HfZrMoTiO8 (P222) (-0.8% uniaxial strain along [010]) was studied in HSE06, where its a-axis lattice constant equals 4.928 Å, its unit-cell edge length b equals 5.018 Å, its cell length c equals 5.079 Å, its D_calc equals 7.158 g/cm3, its average distance from each atom to its closest neighbor equals 1.952 Å and its minimum first-shell distance around O equals 1.864 Å.

Within r2SCAN, MnFe6Ge6 (Immm) is found to have an a-axis lattice constant of 5.018 Å, a unit-cell edge length b of 8.099 Å, a cell length c of 8.700 Å, a D_calc of 7.757 g/cm3 and an average distance from each atom to its closest neighbor of 2.515 Å.

Mn5B2 (C2/c) was studied in PBEsol, where its a-axis lattice constant equals 11.22 Å, its unit-cell edge length b equals 4.372 Å, its cell length c equals 5.225 Å, its D_calc equals 7.737 g/cm3, its average distance from each atom to its closest neighbor equals 2.038 Å and its β angle of the conventional unit cell equals 97.17 °.

Within r2SCAN, Zr2V2C3 (C2/m) is found to have an a-axis lattice constant of 10.91 Å, a unit-cell edge length b of 3.177 Å, a cell length c of 5.311 Å, a D_calc of 6.109 g/cm3, an average distance from each atom to its closest neighbor of 2.096 Å and a β angle of the conventional unit cell of 108.8 °.

Within PBE, TmCo2InSn (P4/nmm) is found to have an a-axis lattice constant of 4.136 Å and a cell length c of 11.09 Å.

Cs2HfF4Cl2 (C2/m) was studied in PBEsol, where its a-axis lattice constant equals 12.66 Å, its unit-cell edge length b equals 6.478 Å, its cell length c equals 5.415 Å, its D_calc equals 4.430 g/cm3, its average distance from each atom to its closest neighbor equals 2.331 Å and its β angle of the conventional unit cell equals 93.48 °.

Within r2SCAN, SrB2PbO6 (R-3) is found to have an a-axis lattice constant of 5.043 Å, a cell length c of 17.29 Å, a D_calc of 5.397 g/cm3 and an average distance from each atom to its closest neighbor of 1.573 Å.

Within r2SCAN, MoPt2 (Immm) (ε_biax = -1% in the (010) plane) is found to have an a-axis lattice constant of 2.729 Å, a unit-cell edge length b of 3.997 Å, a cell length c of 8.224 Å, a D_calc of 18.00 g/cm3, an average distance from each atom to its closest neighbor of 2.706 Å and a minimum first-shell distance around Mo of 2.729 Å. Experiment gives MoPt2 (Immm) a = 2.748, b = 3.915, c = 8.238 Å (diffraction, on the paper's own axes).